First-principles data

Q: What does DFT-PBEsol give for copper on the germanium site in chalcopyrite CdGeAs<sub>2</sub> (1 out of 8)?
A: The substitution energy is 1.36 eV.

In experiments on Ag3RbSe2 (C2/m), a = 16.654, b = 4.407, c = 8.854 Å (diffraction, on the paper's own axes).
Task: estimate the hybrid DFT (HSE06) result for Ag<sub>3</sub>RbSe<sub>2</sub> (C2/m, no. 12).
Answer: lattice constant a 16.82 Å, lattice constant b 4.449 Å, lattice constant c 9.062 Å, density 6.096 g/cm³, mean distance to the nearest neighbour 2.773 Å and β of the conventional cell 114.3 °

Q: What does PET-OMAD-S (machine-learned potential) give for neutral antisite tantalum on the hafnium sublattice (site 3 of 4) in TaHf<sub>4</sub>SSe<sub>9</sub> (P1, no. 1) (30-atom supercell, referenced to the pure elements) (remark: doubtful: it includes the strain energy of another functional's geometry)?
A: The formation energy is 1.80 eV.

Q: What does SevenNet-0+D3(BJ) (machine-learned potential) give for W<sub>3</sub>S<sub>4</sub>Te<sub>2</sub> (Cm, no. 8)?
A: The shear modulus (Hill average) is 14.58 GPa, the Young's modulus (Hill average) is 40.12 GPa and the Poisson's ratio (Hill average) is 0.376.

Task: estimate the HISS+SOC result for the (100) surface of LaRuCoB2 (I-4m2) (11.3 Å film).
Answer: computed band gap 0.00 eV

Task: estimate the hybrid DFT (HSE06) result for a neutral vacant phosphorus site (6-fold site) in Ni<sub>6</sub>ScP<sub>4</sub> (P-6m2, no. 187) (33 atoms/cell).
Answer: density of states within about 0.4 eV of the Fermi level 0.331 states/eV per atom

Task: estimate the DFT (r2SCAN) result for the (100) surface of FeCuAl (P4/nmm) (4.4 Å film).
Answer: net magnetic moment 0.96 μB per atom

Task: estimate the DFT (r2SCAN) result for the TiBaO<sub>3</sub>(100) surface (C2/m, no. 12) (12.9 Å slab).
Answer: surface energy 0.36 J/m²

Task: estimate the HSE06+D3(BJ) result for antimony on the selenium site in 2H-TaSe<sub>2</sub> (P6<sub>3</sub>/mmc, no. 194) (1 out of 16) (remark: doubtful: the cells may differ in a second way, such as a distortion that only some of them made, so their differences needn't come from the stated change).
Answer: density of states within about 0.4 eV of the Fermi level 0.476 states/eV per atom

Q: What does r2SCAN+D4 give for phosphorus on the antimony site (site 4 of 5) in Al<sub>6</sub>AsSb<sub>5</sub> (Cm, no. 8) (1 out of 30)?
A: The substitution energy is -0.73 eV.

Task: estimate the r2SCAN+rVV10 result for chromium on the gallium site in GaInO<sub>3</sub> II (1 out of 6) (remark: doubtful: the run may have ended in a false, metastable or unconverged electronic or spin state).
Answer: computed gap between filled and empty levels 0.000 eV

Q: What does PET-MAD-S 1.6 (machine-learned potential) give for Sn<sub>8</sub>Cu<sub>2</sub>Au<sub>3</sub>Pd (Pm, no. 6)?
A: The formation energy is -0.11 eV per atom.